Simulation summary

Q: What does PBE0 give for rhombohedral CuCrO₂ (cuprous chromite) in R3̄m, no. 166?
A: The orientation-averaged shear modulus G is 61.1 GPa, the Young's modulus (isotropic average) is 164 GPa, the Poisson's ratio (polycrystalline average) is 0.342, the c11 is 254 GPa, the c12 is 79.7 GPa and the c13 is 126 GPa.
Measurements on it find a C11 of 242 GPa (experimental value quoted from Aktas et al.).